Computed values

We ran HSE06@PBE on a two-dimensional structure of orthorhombic AuAlSe2 (gold aluminum selenide) (space group Pmn21) (4-layer-thick film) and found that its IP is 5.15 eV.
We ran DFT-PBE on BAlSb2 (space group R3m) (remark: doubtful) and found that its N(E) within ~0.2 eV of E_F is 0.045 states/eV per atom.
We ran PET-OMAD-S (machine-learned potential) on trigonal Cs4Tl3InI8 (cesium thallium indium iodide) (space group P-3m1) and found that its Hill shear modulus is 4.22 GPa, its Young's modulus (Voigt–Reuss–Hill average) is 11.35 GPa, its elastic constant C11 is 14.11 GPa, its elastic constant C12 is 10.14 GPa, its elastic constant C13 is 11.06 GPa and its elastic constant C33 is 19.71 GPa.
We ran DFT-PBEsol on spinel Ti2CuS4 and found that its V/N is 17.2 A^3/atom. Experiment gives it a volume of 17.89 Å³/atom (293 K, diffraction).
When rhombohedral Li4Mg2AuGa intermetallic (space group R3m) is calculated with SevenNet-l3i5 (machine-learned potential), the frequency of the lowest Γ-point optical mode (negative values denote imaginary frequencies) is 50.99 cm-1.
When an iodine substitutional on sulfur (IS) in a sheet of Al4Te2SeS (1 in every 4 substituted) is calculated with rSCAN, the WF is 3.82 eV.
When the (11-20) face of hexagonal NbVN2 (niobium vanadium nitride) (space group P-6m2) (8.6 Å slab) is calculated with PET-MAD-S 1.6 (machine-learned potential), the surface energy is 3.20 J/m2.
We ran DFT-PBEsol on a phosphorus substitutional on nitrogen (PN) in rock-salt zirconium nitride (1 in every 16 substituted) and found that its ΔE_sub is 3.34 eV.
When a tin substitutional on aluminum (SnAl) (site 3 of 4) in monoclinic Al2AsN (space group Cm) (1 in every 16 substituted) is calculated with DFT-PBEsol, the N(E) within ~0.4 eV of E_F is 0.113 states/eV per atom.
When Zr substituting for Ta in TaSi2 (space group P3112) (1 in 9) is calculated with DFT-PBE (remark: doubtful: it includes the strain energy of another functional's geometry), the ΔE_sub is -0.28 eV.
We ran HSE06@PBE on the (0 0 1) face of ferruccite (sodium fluoroborate) (space group Cmcm) (10.3 Å slab) and found that its electron affinity is 1.07 eV.
When the (11-20) surface of GaAlAsSb (space group R3m) (10.6 Å film) is calculated with DFT-PBE, the average nearest-neighbor distance ⟨d_NN⟩ is 2.525 angstrom, the slab thickness between the outermost nuclei is 9.294 angstrom and the separation of the closest pair of atoms is 2.459 angstrom.
We ran DFT-PBE on a sheet of HfZrSe6 (space group Pm) (1 layer) (remark: doubtful: it includes the strain energy of another functional's geometry) and found that its formation energy is -1.05 eV/atom.
When orthorhombic SiGe (space group Imm2) is calculated with DFT (LDA), the computed HOMO-LUMO gap is 0.000 eV.
We ran DFT-PBE on As substituting for Te in Cd2STe (space group P-4m2) (1 in 8) and found that its lattice parameter a is 4.379 angstrom, its c is 6.285 angstrom, its ⟨d⟩ from the doped site to its 4 NNs is 2.614 angstrom and its ΔV/V (per-atom volumes) is -1.475 %.
We ran DFT-r2SCAN on the (11-20) face of rhombohedral ZnMgSSe (space group R3m) (10.0 Å slab) and found that its IP is 6.15 eV.
When neutral silver on the copper site (AgCu) in rhombohedral AgCu3O2 (silver copper oxide) (space group R-3m) (24-atom supercell, referenced to the pure elements) is calculated with DFT-PBEsol, the E_f is 0.64 eV.
We ran PET-OMat-S (machine-learned potential) on the (0 1 0) face of orthorhombic In3P2Sb (space group Imm2) (12.9 Å slab) and found that its surface energy is 0.56 J/m2.
We ran DFT-PBEsol on the (100) surface of CoPtNi (space group P4/nmm) (6.6 Å film) and found that its N(E) within ~0.2 eV of E_F is 1.373 states/eV per atom, its spin polarization near the Fermi level is -66.34 % and its largest local magnetic moment (spin contribution) is 1.938 μ_B.
We ran DFT-PBE on the (10-11) face of rhombohedral SrAg4As2 (strontium silver arsenide) (space group R-3m) (3.9 Å slab) and found that its WF is 3.32 eV.
When a zinc substitutional on copper (ZnCu) in cubic CuAg3Cl4 (copper silver chloride) (space group P-43m) (1 in every 4 substituted) is calculated with WC (remark: doubtful: it includes the strain energy of another functional's geometry), the ΔE_sub is -0.12 eV.
When neutral carbon in an interstitial position (C_{i}) in tsumoite (bismuth monotelluride) (cell size N_atoms = 36) is calculated with DFT (LDA) (remark: doubtful: the moment doesn't fit the electron count, so bands are partly filled on this k-mesh), the total spin magnetic moment of the cell is 1.096 μ_B and the largest local magnetic moment (spin contribution) is 0.464 μ_B.
When a neutral tungsten vacancy defect (VW) (site 1 of 4) in trigonal W4S3Se5 (space group P3m1) (36-atom supercell, referenced to the pure elements) is calculated with DFT-PBE (remark: doubtful: it includes the strain energy of another functional's geometry), the E_f is 4.81 eV.
We ran rev-vdW-DF2 on trigonal Pt5S7Se3 (space group P3m1) and found that its formation energy is -0.44 eV/atom.
When the (1 1 0) face of titanium nitride (9.0 Å slab) is calculated with WC, the N(E) within ~0.2 eV of E_F is 0.397 states/eV per atom.
We ran DFT-PBE on a neutral Ti interstitial in tetragonal BaTiO3 (space group P4mm) (under -1% of biaxial strain in the (001) plane, 40-atom cell) and found that its maximum host-atom displacement Δr_max is 0.572 angstrom.
When cubic Pt4Ti4SiGe3 (space group P-43m) is calculated with DFT-PBEsol, the B_0 is 170 GPa.
We ran DFT-PBEsol on an antimony substitutional on vanadium (Sb_{V}) in rutile vanadium dioxide (space group P42/mnm) (1 in every 8 substituted) (remark: doubtful) and found that its ΔE_sub is 3.23 eV.
We ran DFT-PBEsol on the (10-10) face of cinnabar-type cadmium telluride (space group P3221) (9.3 Å slab) (remark: doubtful: it includes the strain energy of another functional's geometry) and found that its surface energy is 0.44 J/m2.
We ran r2SCAN+D3(BJ)-ATM on an antimony substitutional on selenium (SbSe) (site 1 of 2) in hexagonal W2NbTiS4Se4 (space group P-6m2) (doped with 25% antimony) and found that its N(E) within ~0.4 eV of E_F is 0.538 states/eV per atom.
We ran DFT-r2SCAN on a silver substitutional on palladium (AgPd) in orthorhombic PdNiSi2 (palladium nickel silicide) (space group Pmn21) (1 in every 8 substituted) and found that its ΔE_sub is 2.32 eV.
When triclinic Al2Sn6Si13Ge21 (space group P1) (two solute atoms far from each other) is calculated with DFT (LDA) (remark: doubtful: it includes the strain energy of another functional's geometry), the pair interaction energy (negative = attractive) is 0.243 eV.